First-principles data

TiGe (F-43m) / LDA / atomic volume: 23 Å³/atom
Hf2TaNbC4 (#65) / PBEsol / atomic volume: 12 Å³/atom
NaLaZr2O6 (Pmma), +2.4% biaxial strain in the (010) plane / r²SCAN / atomic volume: 14 Å³/atom
tetragonal BaTiO3, +3% (110) biaxial strain / PBE / atomic volume: 14 Å³/atom; vs measured: unstrained BaTiO3 (P4mm): volume 12.86 Å³/atom (diffraction)
Ca2SnPBr3 (#123), [100] axis strained uniaxially by +0.75% / PBEsol / atomic volume: 29 Å³/atom
moganite (SiO2), [001] axis strained uniaxially by +2% / Vashishta (force field) / atomic volume: 13 Å³/atom; vs measured: unstrained SiO2 (C2/c): volume 12.67 Å³/atom (298 K, diffraction)
ordered Zr0.5Ti0.5O2 (#119), -1.6% (001) biaxial strain / PET-OMAD-S (machine-learned potential) / atomic volume: 13 Å³/atom
YSc2N3 (#164) / PET-OMAD-S (machine-learned potential) / atomic volume: 12 Å³/atom
LiAgB2 (P-6m2), at 6 GPa / PET-OMat-S (machine-learned potential) / atomic volume: 11 Å³/atom
zinc-blende GaP (F-43m) / r²SCAN / atomic volume: 20 Å³/atom; vs measured: volume 20.24 Å³/atom (diffraction)
Mg2DyCr3S8 (#166) / PBE / atomic volume: 20 Å³/atom
Si-III / PBEsol / atomic volume: 18 Å³/atom; vs measured: volume 18.26 Å³/atom (diffraction)